Calculated properties

compound; space group; case; functional; remark; result; observed
ErCsSe4; No. 125; under uniaxial strain of -1.6% in the [001] direction; SevenNet-l3i5 (machine-learned potential); not the ground state; volume per atom 29.8 Å³/atom; -
SrAl2HfO6; I-42m; -; DFT-PBEsol; -; hole effective mass (harmonic mean over directions) 0.969 mₑ; -
CoCu2Sn; Pmmn; -; DFT-PBEsol; -; near-Fermi-level density of states (DOS, window half-width ≈ 0.2 eV) 0.619 states/eV per atom; -
RuScGe; No. 189; under biaxial strain of -1.2% in the (0001) plane; LAK; -; "near-Fermi-level density of states (DOS, window half-width ≈ 0.2 eV) 0.247 states/eV per atom; average in-plane stress (tensile positive) -3.197 GPa"; -
simple cubic arsenic; -; -; PET-MAD-S 1.6 (machine-learned potential); -; "longitudinal sound velocity v_l (polycrystalline) 4.197 km/s; v_t (polycrystal) 2.110 km/s; Debye temperature (elastic) 259.7 K"; As (rhombohedral, R-3m): Debye temperature 275 K (298 K, calorimetric)
GaSr2PN4; No. 99; -; DFT-PBEsol; -; "crystal density 5.236 g/cm³; average nearest-neighbor distance 2.002 Å; unit-cell edge length a 3.717 Å; unit cell dimension c 7.619 Å; average P-site bond length (first coordination sphere) 1.604 Å"; -
alpha-germanium selenide; No. 62; -; DFT (LDA); -; bulk modulus K 40 GPa; bulk modulus 37.9 GPa
SnTe (tin telluride); -; atomically thin sheet; revPBE; -; electron affinity χ 3.29 eV; -
Zn2CdMgSi2O8; No. 5; under biaxial strain of -0.5% in the (010) plane; DFT-r2SCAN; -; "unit-cell edge length a 9.602 Å; unit-cell edge length b 7.084 Å; unit cell dimension c 6.549 Å; crystal density 4.470 g/cm³; average nearest-neighbor distance 1.742 Å; d_min(Cd–first shell) 2.134 Å"; -
Sn2VS6; No. 164; under biaxial strain of -2% in the (0001) plane; PBE+D3(BJ); doubtful; "near-Fermi-level density of states (DOS, window half-width ≈ 0.2 eV) 0.197 states/eV per atom; spin polarization around the Fermi energy 92.29 %"; -
TiMo2HfO8; No. 10; under uniaxial strain of +0.5% in the [001] direction; DFT-PBEsol; -; "near-Fermi-level density of states (DOS, window half-width ≈ 0.4 eV) 0.445 states/eV per atom; spin polarization around the Fermi energy 73.29 %; highest spin magnetic moment among all atomic sites 0.951 μB; E(ε) − E(0) 0.147 meV/atom; axial stress under uniaxial loading (tensile positive) 0.612 GPa"; -
GaInSc4Al2N8; No. 65; -; SevenNet-0 (machine-learned potential); -; volume per atom 10.9 Å³/atom; -
Ag8YRb; No. 12; -; PET-OMAD-S (machine-learned potential); -; lowest optical phonon frequency at Γ (imaginary shown as negative) 45.20 cm^-1; -
Hg4TeSeS2; No. 8; -; PW91; doubtful: it includes the strain energy of another functional's geometry; E_f -0.17 eV per atom; -
Ga4TeSeS2; No. 156; -; PBE+D3(BJ); -; CBM effective mass 0.13 mₑ; -
GaAl2B3N6; P3m1; +1.5% shear strain between [11-20] and [1-100]; DFT-PBEsol; -; "hole effective mass (harmonic mean over directions) 0.728 mₑ; E(ε) − E(0) 0.763 meV/atom; shear stress τ 1.920 GPa"; -
Ir3WO8; No. 12; under biaxial strain of -0.75% in the (100) plane; DFT-PBE; -; near-Fermi-level density of states (DOS, window half-width ≈ 0.4 eV) 0.414 states/eV per atom; -
beta′-AgMg; -; biaxially strained by +1.5% in the (111) plane, cell otherwise fixed; DFT-PBE; -; "near-Fermi-level density of states (DOS, window half-width ≈ 0.2 eV) 0.291 states/eV per atom; average v_F 12.80 10⁵ m/s"; -
LiNa5S6; No. 38; under biaxial strain of -0.75% in the (001) plane; DFT-PBE; -; volume per atom 21.8 Å³/atom; -
CdS (cadmium sulfide); No. 194; -; PBE+D3(BJ); -; theoretical electronic band gap 0.66 eV; CdS (phase not stated): band gap 2.4 eV (direct, bulk)
Sn3Pb2BaO9; No. 123; under biaxial strain of +3% in the (001) plane; MACE-MPA-0 (machine-learned potential); -; volume per atom 14.8 Å³/atom; -
B3N2As; P63/mmc; -; rVV10; -; bulk modulus K 90 GPa; -
Zr3Sn3N8; R-3m; -; DFT-PBE; doubtful: it includes the strain energy of another functional's geometry; E_f -0.51 eV per atom; -
PtSnS4; No. 12; under biaxial strain of +3% in the (001) plane; PBE+D3(BJ); -; "maximum first-shell S–neighbour separation r_max 2.593 Å; relative change in the (001) interplanar spacing -1.165 %"; -